We ran GGA-PBEsol on a sulfur substitutional on nitrogen (site 1 of 8) in SiGe<sub>5</sub>N<sub>8</sub> (#6) (1 out of 16) and found that its substitution energy is 3.11 eV.
We ran LDA on a neutral Si-on-Ge antisite (next to 4 Si) in Ge3Si3C2 (R3m) (32-atom cell, from the pure elements) (remark: doubtful: it includes the strain energy of another functional's geometry) and found that its formation energy is -0.19 eV.
We ran GGA-PBE on HfZrTi2Si8 (Cm) (remark: doubtful: it includes the strain energy of another functional's geometry) and found that its energy of mixing from ZrTiSi4 and HfTiSi4 in the Amm2 structure is -0.011 meV/atom.
When a Ta<sub>2</sub>O<sub>5</sub>(010) slab (#65) (d<sub>slab</sub> = 13.0 Å) is calculated with HSE06@PBE, the calculated smallest direct gap is 3.869 eV. When bulk Ta2O5 (Amm2) is measured, the band gap is 4.0 eV (powder, diffuse reflectance).